First-principles data

HSEsol run on InLaNb2O7 (No. 119) finished: calculated band gap = 0.89 eV
MACE-MPA-0 (machine-learned potential) run on SnHfGe2 (No. 160) finished: volume = 28.9 Å³/atom
PW91 run on AuC6 (No. 191) finished: density of states within about 0.2 eV of the Fermi level = 0.185 states/eV per atom
GGA-PBE run on MnCoB2 (No. 31) finished: net moment = 0.49 μB/atom; vs expt.: Co0.5Mn0.5B (alloy, Pnma): saturation moment per atom 0.4245 μB (VSM)
PET-OMat-S (machine-learned potential) run on marcasite FeTe2 (Pnnm), -2% uniaxial strain along [010] finished: volume = 21.0 Å³/atom; vs expt.: unstrained FeTe2 (Pnnm): volume 21.44 Å³/atom (diffraction)
GGA-PBE run on NaCl-type RbH, (001)-plane biaxial strain: +1.5%, cell clamped out of plane (remark: doubtful: the differences between the cells may be largely numerical noise or rounding) finished: mean electron mass = 0.49 m_e
GGA-PBE run on SnSe, sheet, in the GeSe lattice finished: calculated smallest direct gap = 1.188 eV
PBEsol+D4 run on Na3As (No. 194) finished: calculated band gap = 0.15 eV
GGA-PBEsol run on HfZrGe2O8 (No. 119), -4.5% equibiaxial strain in (001) finished: lattice constant a = 6.377 Å, lattice constant c = 6.470 Å, density = 6.853 g/cm³, mean distance to the nearest neighbour = 1.781 Å, shortest distance from Ge to its first shell of neighbours = 1.732 Å, longest distance from Ge to its first shell of neighbours = 1.733 Å
GGA-PBE run on Ca2In2O5 (No. 46) finished: volume = 14.6 Å³/atom
GGA-PBE run on WMoO6 (Pmm2) (remark: doubtful: the gap is so narrow that the bands may be inverted) finished: mean electron mass = 0.23 m_e
DFT-LDA run on ordered Sc0.5In0.5N (No. 123) finished: mean electron mass = 0.09 m_e
PBE+D3(BJ) run on CuSnO2 (No. 99) finished: density = 5.779 g/cm³, mean distance to the nearest neighbour = 2.028 Å, lattice constant a = 3.836 Å, lattice constant c = 4.183 Å, mean distance from the Cu site to its 4 nearest neighbours = 1.951 Å
GGA-PBE run on PtCu2 (No. 164) finished: density of states within about 0.2 eV of the Fermi level = 0.371 states/eV per atom, mean Fermi velocity = 8.055 10⁵ m/s
rSCAN run on Fe3Co3Pt2 (No. 47), uniaxial strain ∥ [100]: +2.25%, transverse dimensions constant finished: net moment = 1.90 μB/atom
RPBE run on LiFePO4 (No. 82) (remark: doubtful: it includes the strain energy of another functional's geometry) finished: energy relative to the Pnma structure = 57.41 meV/atom